Calculated properties

When CoTaO₄ [P2/c] is calculated with derived from a Pourbaix diagram (r2SCAN+U, with tabulated energies of ions and oxides), the max. ΔG$_{pbx}$ per Co atom (pH 0, 1.23 to 1.8 V) is 0.93 eV.